Lattice constant a, by material and method

Cd4As2Br3 (Pa-3). In the lab it is 12.625 Å (150 K, diffraction). Calculations give 12.74 Å with r2SCAN, 12.86 Å with HSE06, 12.78 Å with optB88-vdW, 13.06 Å with BEEF-vdW, 12.6 Å with OFR2, 12.61 Å with PBEsol, 12.54 Å with HSE06+D3 and 12.85 Å with PBE0.

KBO2 (R-3c). In the lab it is 12.76 Å (X-ray diffraction), 12.77 Å and 12.79 Å. Calculations give 12.77 Å with PBE0, 12.76 Å with r2SCAN, 12.86 Å with PBE, 12.77 Å with HSE06, 12.74 Å with r²SCAN+D4, 12.71 Å with PBEsol, 12.52 Å with LDA and 12.94 Å with BLYP.

γ-In2S3 (P-3m1). In the lab it is 3.8 Å (γ, high-temperature modification). Calculations give 3.815 Å with r2SCAN and 3.808 Å with PBE+D3(BJ).

zircon-type ZrSiO4. Measurements give 6.604 Å (zircon, 298 K, X-ray diffraction), 6.6 Å (zircon, single crystal, high (undamaged) zircon), 6.61 Å (zircon) and 6.61 Å (diffraction). Calculations give 6.623 Å with r2SCAN, 6.677 Å with PBE, 6.63 Å with vdW-DF3-opt2, 6.564 Å with LDA, 6.616 Å with HSE06, 6.657 Å with LAK, 6.635 Å with optB86b-vdW and 6.618 Å with PBEsol.